Pd5Sn [C2/m], (010)-plane biaxial strain: -1.5% by GGA-PBEsol → cell volume per atom 15.1 Å³ per atom
PbZnSeTe [Cc] by DFT-LDA → bulk modulus B_0 36 GPa
Fe4HfSi3 [P4/mmm], -3% biaxial strain in the (001) plane, other dimensions held by HSE (remark: without LO-TO splitting) → maximum zone-center phonon frequency (no LO-TO splitting) 496 cm⁻¹
NiCu3 [I4/mmm] by HSE (remark: doubtful: it includes the strain energy of another functional's geometry) → heat of formation 0.07 eV/atom
CuCl3 [C2/m], -3.6% [001] uniaxial strain by MACE-MPA-0+D3(BJ) (machine-learned potential) → maximum zone-centre phonon frequency ω_max of the modelled cell 267.6 cm⁻¹, strain energy 1.053 meV/atom, uniaxial stress σ (positive in tension) -0.437 GPa
SrLi2PtPb [I4mm] by GGA-PBEsol → cell volume per atom 22.5 Å³ per atom
LaHBrI [P63mc] by HSE06+D3 → cell volume per atom 28.2 Å³ per atom
YNi2Si2 [I4/mmm], -1% biaxial strain in the (110) plane by GGA-PBEsol → D(E) averaged from about 0.2 eV below to about 0.2 eV above E_F 0.600 states/eV per atom, strain energy 2.309 meV/atom, mean biaxial stress (tension positive) -2.522 GPa
Ag2HgSnSe2S2 [C2] by PBEsol+D3 → calculated E_gap 0.00 eV
Cd2Fe3Si [R-3m] by r²SCAN (remark: without LO-TO splitting) → maximum zone-center phonon frequency (no LO-TO splitting) 414 cm⁻¹
GaAg3 [P-6m2] by HSE → calculated E_gap 0.00 eV
Ag2HgGeTe4 [I-42m] by HSE → cell volume per atom 32.4 Å³ per atom
BaCa3CdTe5 [Cm] by r²SCAN → CBM effective mass 0.81 m0
galena (lead sulfide) [Fm-3m], -0.5% [110] uniaxial strain by DFT-LDA → cell volume per atom 25.0 Å³ per atom [experiment: unstrained PbS (Fm-3m): volume = 25.91 Å³/atom (150 K, diffraction)]
FeIr7 [Fm-3m], under 5 GPa by HISS (remark: not the ground state; without LO-TO splitting) → maximum zone-center phonon frequency (no LO-TO splitting) 228 cm⁻¹
Ba3SiSe5 [I4/mcm] by r²SCAN → lowest zone-center optical phonon frequency (negative if imaginary) 37.42 cm⁻¹